formula  symmetry  functional  average volume per atom [Å^3/atom]  experiment
CsF7Rb2Si  P4/mbm  r²SCAN  17  volume = 17.59 Å³/atom (diffraction)
CK3O8V  Cm  r²SCAN  15  volume = 15.14 Å³/atom (296 K, diffraction)
Mn-Ir compound MnIr2  Cm  r²SCAN  14  -
C9H11AlO2Se  P-1  r2SCAN+rVV10  11  volume = 11.39 Å³/atom (163 K, diffraction)
sodium vanadium chloride NaV2Cl8  C2/m  r2SCAN+U+rVV10  28  -
thallium cadmium tin selenide Tl2CdSnSe4  I-42m  r2SCAN+rVV10  28  -
Th-Ir-Zn compound ThIr2Zn2  P4/mmm  r²SCAN  18  -
B6Ba2H4O13  P21  r²SCAN  10  volume = 9.86 Å³/atom (296 K, diffraction)
V4AuGeC2  P-6m2  r²SCAN  12  -
Ca6Zn5Ga  Cmmm  r²SCAN  24  -
Ba-Ir-Zn compound BaIr2Zn5  Immm  r²SCAN  20  -
Sr-Ca-Mg compound SrCa6Mg6  Immm  r²SCAN  34  -